Computed values

| Crystal | Symmetry | Case | observed | Method | Remark | Result |
|---|---|---|---|---|---|---|
| t-HfO2 | - | at a pressure of 7.5 GPa | HfO2 (phase not stated) at ambient pressure: smallest direct gap 5.9 eV | HSE06@PBE | - | calculated minimum direct energy gap 6.564 eV |
| In2GaAl2Sb5 | R3m, #160 | - | - | DFT-PBE | - | bulk modulus B 43 GPa |
| Sr2CaMoO6 | Fm-3m | at 3 GPa | Sr2CaMoO6 (P21/c) at ambient pressure: volume 13.79 Å³/atom (diffraction) | DFT-PBE | - | atomic volume 14.1 Å³/atom |
| Sc4InN5 | Immm | +2.4% uniaxial strain along [001] | - | DFT (r2SCAN) | - | cell length a 3.212 Å; lattice parameter b 4.510 Å; lattice parameter c 16.41 Å; ρ 5.095 g/cc; average nearest-neighbor distance ⟨dNN⟩ 2.249 Å; shortest N–X distance (X in the first shell) 2.239 Å |
| La2NiLiSb4 | P-4m2, #115 | - | - | revPBE | - | electronic density of states near the Fermi level (within about 0.2 eV) 0.419 states/eV per atom |
| HfZrO4 | P-4m2, #115 | - | - | r2SCAN0 | - | calculated minimum direct energy gap 7.147 eV |
| fcc Co | - | at a pressure of 20 GPa | Co (Fm-3m) at ambient pressure: volume 11.13 Å³/atom (291 K, diffraction) | DFT (r2SCAN) | - | atomic volume 10.0 Å³/atom |
| Ru2Co2Ni | R3m | - | - | SevenNet-l3i5 (machine-learned potential) | - | atomic volume 12.4 Å³/atom |
| TaZrN2 | P3m1, #156 | - | - | MACE-MPA-0 (machine-learned potential) | doubtful: it relaxed to a cell whose proportions differ from the given one's by over 8% | ΔHf -1.09 eV atom⁻¹ |
| Ge2Sc2Te5 | P-3m1, #164 | (0001) plane strained biaxially by -1% | - | DFT (LDA) | - | atomic volume 26.2 Å³/atom |
| WS2 | - | freestanding sheet, +2% in-plane biaxial strain | - | GFN1-xTB (tight binding) | - | strain energy 9.964 meV per atom; avg. in-plane σ2D (tension > 0) 2.584 N/m |
| rocksalt NbC | - | (001) plane strained biaxially by +1.5% | unstrained NbC (Fm-3m): volume 11.16 Å³/atom (diffraction) | DFT-PBE | - | atomic volume 11.5 Å³/atom |